Formula	Symmetry	System	measured	Theory	Remark	Result
body-centered tetragonal indium	-	-	shear modulus = 3.68 GPa (A6), Young's modulus = 12.7 GPa, C11 = 44.5 GPa (single crystal, 293 K), C12 = 39.5 GPa (single crystal, 293 K)	PBE+D3(BJ)	-	density of states N(E) averaged over approximately EF ± 0.2 eV 0.452 states/eV per atom; ⟨vF⟩ 14.91 10⁵ m/s; G_VRH 4.46 GPa; Young's modulus (Voigt–Reuss–Hill average) 12.91 GPa; elastic stiffness c11 50.75 GPa; elastic stiffness c12 34.98 GPa
zirconium ditelluride (ZrTe2)	P-3m1	(0001) in-plane biaxial strain of +1.5%	-	r²SCAN	-	density of states N(E) averaged over approximately EF ± 0.2 eV 0.243 states/eV per atom; ⟨vF⟩ 4.669 10⁵ m/s
Ba2O6SnTi	Fm-3m	ε_[110] = -3%, uniaxial	-	PBEsol	doubtful	conduction-band effective mass 0.54 mₑ
tungsten trisulphide (WS3)	P4/nmm	under 1.5 GPa	-	PBE+D3(BJ)	-	mean atomic volume 27 A^3/atom
Mg3Lu	Pm-3m	-	-	PBE+U	-	density of states N(E) averaged over approximately EF ± 0.2 eV 0.782 states/eV per atom; ⟨vF⟩ 5.421 10⁵ m/s; G_VRH 15.57 GPa; Young's modulus (Voigt–Reuss–Hill average) 41.42 GPa; elastic stiffness c11 44.48 GPa; elastic stiffness c12 38.83 GPa
Sr2RuSnO6	I4/m	-	-	PBE	doubtful: it includes the strain energy of another functional's geometry	formation enthalpy -2.0 eV per atom
ordered Ge0.25Si0.75O2	Cmmm	-	-	PBEsol	-	mh* (harmonic average over directions) 1.226 mₑ
N5Sc3Y2	C2/m	-	-	MACE-MPA-0 (machine-learned potential)	-	bulk modulus B 190 GPa
Ti3Cr2Mn7	P-3m1	-	-	PBE	-	largest single-site spin moment (m_max) 2.010 μB
AuITe2	Pmma	(010) in-plane biaxial strain of -3%	-	SCAN	doubtful	density of states N(E) averaged over approximately EF ± 0.2 eV 0.100 states/eV per atom
LaMnSbO	P4/nmm	on the lattice of LaZnSbO	-	PBE	-	average nearest-neighbor distance 2.561 Å; avg. NN distance at the Mn site (8 neighbors) 2.855 Å
AgCLiSe3	Cc	under 6 GPa	-	PBEsol	-	cell length a 10.50 Å; unit cell dimension b 6.134 Å; lattice parameter c 7.338 Å; ρ 5.595 g/cm³; average nearest-neighbor distance 2.068 Å